1. double perovskite Ba2YNbO6, +2% equibiaxial strain in (111), other strain components zero: DFT-PBEsol theoretical band gap 2.87 eV; vs observed: unstrained Ba2YNbO6 (Fm-3m): band gap 3.8 eV (powder, diffuse reflectance)
2. TiTaWVC2 [Pm, monoclinic], ε_[100] = +1.5%, uniaxial: DFT-r2SCAN lattice constant a 5.285 Å, lattice constant b 3.016 Å, lattice constant c 9.481 Å, density 10.72 g/cm³, mean distance to the nearest neighbour 2.105 Å, shortest distance from V to its first shell of neighbours 2.066 Å
3. YAl2GaN4 [Cmmm], +3% biaxial strain in the (010) plane: mBJ theoretical smallest direct gap 2.614 eV
4. ordered AlP0.5As0.5 [R3m, rhombohedral], (11-20) in-plane biaxial strain of +2.25%: DFT-PBEsol volume 22.3 Å³/atom
5. TlGaPAs [R3m, rhombohedral]: DFT-PBEsol volume 24.8 Å³/atom
6. RuCoZnSi [F-43m], at 6 GPa: DFT-PBE mean Fermi velocity 3.241 10⁵ m/s, spin polarisation near the Fermi level -54.79 %, largest spin moment on one atom 1.113 μB
7. H2HgSnO4 [Pmc21], +1% biaxial strain in the (001) plane: DFT-r2SCAN longest distance from Hg to its first shell of neighbours 2.639 Å, strain normal to the (001) plane -0.990 %
8. TiCuAl4 [Cmme]: PET-MAD-S 1.6 (machine-learned potential) volume 16.0 Å³/atom
9. ScF3 [Pm-3m]: DFT-r2SCAN energy of formation -4.26 eV/atom; vs observed: formation enthalpy -1658 kJ/mol, or -4.296 eV/atom (298 K)
10. α-cristobalite SiO2 [P41212]: optB88-vdW theoretical smallest direct gap 5.496 eV; vs observed: SiO2 (P42/mnm): optical gap 8.75 eV (single crystal, 290 K, optical absorption threshold)
11. AlB2P2N [P3m1, trigonal]: DFT-PBE (remark: doubtful: the cell is unstable against strain in DFT) elastic constant C11 236.6 GPa, elastic constant C12 83.19 GPa, elastic constant C13 45.32 GPa, elastic constant C33 98.44 GPa, elastic constant C44 -292.3 GPa
12. 19H-SiC: DFT-PBE lattice constant a 3.099 Å, lattice constant c 48.18 Å, density 3.156 g/cm³, mean distance to the nearest neighbour 1.898 Å, shortest distance from Si to its first shell of neighbours 1.897 Å, longest distance from Si to its first shell of neighbours 1.907 Å; vs observed: a = 3.073, c = 47.75 Å (α, 19-layer); SiC (6H + 15R): density 3.22 g/cm³ (ceramic, hot-pressed, Archimedes water immersion)
13. wurtzite CdSe, ε_[0001] = +1.5%, uniaxial: optB88-vdW energy relative to the unstrained cell 1.177 meV/atom, uniaxial stress, positive in tension 0.843 GPa
14. ordered Sn0.25Si0.25Ge0.5 [P-4m2, tetragonal]: DFT-PBEsol volume 24.6 Å³/atom
15. SnSi4C5 [I-4m2], at 5 GPa: DFT-PBEsol (remark: doubtful) mean electronic relative permittivity 7.529
16. CaPbTe2 [P4/mmm, tetragonal]: DFT-PBE (remark: doubtful) hole mass (harmonic mean over directions) 0.145 m_e
17. MgHg3Ge2Se8 [C2], +1.6% biaxial strain in the (001) plane, other dimensions held: DFT-PBE theoretical smallest direct gap 0.515 eV
18. C15 CaPt2 [Fd-3m]: DFT-PBE Poisson's ratio (Hill average) 0.308, longitudinal speed of sound in a polycrystal 4.126 km/s, transverse speed of sound in a polycrystal 2.172 km/s, elastic Debye temperature 270.5 K
19. CoCuGe2 [Pmn21, orthorhombic], (100) in-plane biaxial strain of -1%: DFT-PBEsol theoretical band gap 0.00 eV
20. ordered HgS0.5Se0.5 [R-3m, rhombohedral]: MACE-MPA-0 (machine-learned potential) (remark: without LO-TO splitting) top optical phonon 174 cm-1
21. Sr2TiRuO6 [P4/mbm, tetragonal], (001) in-plane biaxial strain of +2%: DFT-r2SCAN net moment 0.20 μB/atom
22. Ba2LaNbO6 [C2/m, monoclinic]: PBE0@PBE theoretical smallest direct gap 5.782 eV
23. FeCoPt2 [Cmmm]: rSCAN net moment 1.52 μB/atom
24. Nb4P2O [P-6m2, hexagonal]: WC density of states within about 0.2 eV of the Fermi level 0.477 states/eV per atom
25. ordered CdS0.25Se0.25Te0.5 [R3m, rhombohedral], (0001) in-plane biaxial strain of +4.5%: PET-OMat-S+D3(BJ) (machine-learned potential) volume 32.2 Å³/atom
26. HfZrTiSe6, two-dimensional crystal: r²SCAN+rVV10 electron affinity 5.32 eV
27. ScAlIn2O6 [R3, rhombohedral]: PET-OMAD-S (machine-learned potential) volume 11.2 Å³/atom
28. Mn2Au [Cmcm, orthorhombic]: PET-OMat-S (machine-learned potential) (remark: doubtful: it relaxed to a cell whose proportions differ from the given one's by over 8%) bulk modulus 59 GPa
29. WC-type VN: PET-OMAD-S (machine-learned potential) shear modulus (Hill average) 257.5 GPa, Young's modulus (Hill average) 605.1 GPa, elastic constant C11 618.0 GPa, elastic constant C12 123.4 GPa, elastic constant C13 128.4 GPa, elastic constant C33 818.2 GPa; vs observed: VN (Fm-3m): shear modulus 159 GPa (isotropic average); VN (NaCl type, Fm-3m): Young's modulus 357 GPa
30. ordered Mg0.5Cd0.5S [R3m, rhombohedral], (0001) in-plane biaxial strain of +2%: DFT-r2SCAN hole mass (harmonic mean over directions) 0.501 m_e, energy relative to the unstrained cell 5.899 meV/atom, mean in-plane stress, positive in tension 2.047 GPa
31. 3R-NbS2: PBE+D3(BJ) density 4.709 g/cm³, mean distance to the nearest neighbour 2.464 Å, lattice constant a 3.299 Å, lattice constant c 17.63 Å, mean distance from the Nb site to its 6 nearest neighbours 2.465 Å; vs observed: density 4.54 g/cm³, a = 3.329, c = 17.91 Å (3-layer polytype)
32. Li4AsH [I41/a]: DFT-PBE (remark: without LO-TO splitting) top optical phonon 929 cm-1